Within r2SCAN, Cu2MgSiSeTe3 [Cm] (remark: without LO-TO splitting) is found to have a highest optical phonon frequency at Γ of 368 1/cm.
Within r2SCAN, rhombohedral Al4C3 (-1% uniaxial strain along [1-100]) (remark: without LO-TO splitting) is found to have a highest optical phonon frequency at Γ of 886 1/cm. When unstrained Al4C3 (R-3m) is measured, the highest zone-centre phonon is 864.4 cm⁻¹ (powder, Raman).
Within HSE06, Ca2Nb2O7 [Cmc21] (on the lattice of Sr2Nb2O7) (remark: without LO-TO splitting) is found to have a highest optical phonon frequency at Γ of 894 1/cm.
Within PBEsol, GaZn2NO2 [Cmc21] (remark: without LO-TO splitting) is found to have a highest optical phonon frequency at Γ of 702 1/cm.
Ga2At3 [I41/amd] (+1.5% biaxial strain in the (110) plane) was studied in r2SCAN (remark: without LO-TO splitting), where its highest optical phonon frequency at Γ equals 106 1/cm.
AlY3N4 [R3m] (on the lattice of In3AlN4) was studied in MACE-MPA-0 (machine-learned potential) (remark: without LO-TO splitting), where its highest optical phonon frequency at Γ equals 783 1/cm.
Cu3AsSe4 [P-43m] (at 0.5 GPa) was studied in HSE06 (remark: without LO-TO splitting), where its highest optical phonon frequency at Γ equals 251 1/cm.
Hf2ZrS2Se4 [C2/m] was studied in r²SCAN+rVV10 (remark: without LO-TO splitting), where its highest optical phonon frequency at Γ equals 310 1/cm.
Sr2Au2PAs [P-6m2] was studied in r2SCAN (remark: without LO-TO splitting), where its highest optical phonon frequency at Γ equals 181 1/cm.
Au2Nb [P6/mmm] (at 8 GPa) was studied in optB86b-vdW (remark: without LO-TO splitting), where its highest optical phonon frequency at Γ equals 188 1/cm.
Within PBEsol, WFePb2O6 [Fm-3m] (remark: without LO-TO splitting) is found to have a highest optical phonon frequency at Γ of 775 1/cm.
Cu3Au-type Ni3Mn (+0.8% biaxial strain in the (001) plane) was studied in HSE12s (remark: doubtful: the cell isn't fully relaxed; without LO-TO splitting), where its highest optical phonon frequency at Γ equals 275 1/cm.